Simulation summary

Calculations on Nb4B2SnSb (space group P-6m2) with r²SCAN yield a theoretical band gap of 0.00 eV. With GW (G0W0 from HSE06), we obtain for Cu2CdGeTe4 (space group I-42m) (-0.8% uniaxial strain along [001]) a theoretical band gap of 0.58 eV. Calculations on AuCu3Li4 (space group P4/mmm) with GGA-PBEsol yield a theoretical band gap of 0.00 eV. With PBEsol0, we obtain for Cd2HgS3 (space group P63mc) a theoretical band gap of 1.94 eV. With GGA-PBEsol, we obtain for La2Sc2AlN5 (space group R3m) a theoretical band gap of 0.00 eV. With r²SCAN, we obtain for ordered Ge0.125Si0.875 (space group Cmm2) (on the lattice of SnSi7) a theoretical band gap of 0.23 eV. With HSE, we obtain for In2GaAs2Sb (space group Cm) a theoretical band gap of 0.16 eV. Calculations on LaNi2Ge2 (space group I4/mmm) with HSE12 yield a theoretical band gap of 0.00 eV. In experiments on it, the band gap is 0 eV (a metal, no gap). Calculations on HfCr5Ga2 (space group P-4m2) with GGA-PBEsol yield a theoretical band gap of 0.00 eV. With HSE, we obtain for ordered WSe0.25Te1.75 (space group Cm) a theoretical band gap of 1.21 eV. With HSEsol, we obtain for SrMgSb (space group I4/mmm) (at 4 GPa) a theoretical band gap of 0.00 eV. Calculations on AgAlS2 (space group P3m1) with DFT-LDA yield a theoretical band gap of 1.67 eV. Experiment gives AgAlS2 (chalcopyrite, I-42d) a band gap of 3.13 eV. Calculations on MgScZn2 (space group Fm-3m) with HSEsol yield a theoretical band gap of 0.00 eV. With HSE, we obtain for Cs3SO4Br (space group P-43m) a theoretical band gap of 4.87 eV. Calculations on TaIrSi (space group F-43m) (-1.5% biaxial strain in the (001) plane) with GGA-PBEsol yield a theoretical band gap of 0.66 eV. Calculations on GaTaO4 (space group Cmmm) (+2% uniaxial strain along [100]) with DD-r2SCANH yield a theoretical band gap of 4.05 eV. Experimentally, unstrained GaTaO4 (P2/c) has a band gap of 4.61 eV (powder, diffuse reflectance). Calculations on MgZn2O3 (space group I-4m2) with HSE yield a theoretical band gap of 3.17 eV. When MgZn2O3 (alloy, P63mc) is measured, the band gap is 3.99 eV (film, optical transmission). With HSE06+D3(BJ), we obtain for Al4S4TeSe (space group Cm) (-1.5% biaxial strain in the (100) plane) a theoretical band gap of 1.23 eV. With HSE, we obtain for CoSc3N (space group Pm-3m) a theoretical band gap of 0.00 eV. With HSE, we obtain for InGa3P2Sb2 (space group Amm2) (on the lattice of InGa3P2As2) a theoretical band gap of 0.66 eV. Calculations on NbMoRuPt (space group Pmmm) with DFT-LDA yield a theoretical band gap of 0.00 eV. Calculations on InGaAl4P2As4 (space group Cm) (on the lattice of InGaAl4P2Sb4) with GGA-PBEsol yield a theoretical band gap of 0.49 eV. Calculations on K3GeSe3 (space group C2/m) (-1.2% biaxial strain in the (010) plane) with GW (G0W0 from r2SCAN) yield a theoretical band gap of 3.72 eV. With GGA-PBEsol, we obtain for Zr2RuRh (space group Fm-3m) a theoretical band gap of 0.00 eV. With r2SCANh, we obtain for ordered GaP0.6As0.4 (space group R3m) a theoretical band gap of 2.11 eV. When GaP0.6As0.4 (alloy, F-43m) is measured, the band gap is 2.1 eV (300 K). Calculations on CaPdAl6 (space group P4/mmm) (-2.4% biaxial strain in the (001) plane) with GGA-PBEsol yield a theoretical band gap of 0.00 eV. Calculations on Rb2PdSe2 (space group Immm) with PBE0 yield a theoretical band gap of 2.47 eV. With HSE06+D3(BJ), we obtain for PdS2Cl2 (space group C2/m) a theoretical band gap of 0.16 eV. Calculations on alpha-As2Se3 (-3% uniaxial strain along [001]) with DSH yield a theoretical band gap of 2.08 eV. When unstrained As2Se3 (monoclinic, P21/c) is measured, the optical gap is 2.0 eV (single crystal, 10 K, direct-transition fit to absorption edge). With HSE, we obtain for stannite-type Cu2HgGeTe4 (on the lattice of Cu2HgSnTe4) a theoretical band gap of 0.20 eV. Calculations on CsRbHBr (space group R3m) with DD-PBE0+SOC yield a theoretical band gap of 5.82 eV. With r2SCAN0, we obtain for MgLi2SiTe4 (space group I-42m) a theoretical band gap of 3.12 eV.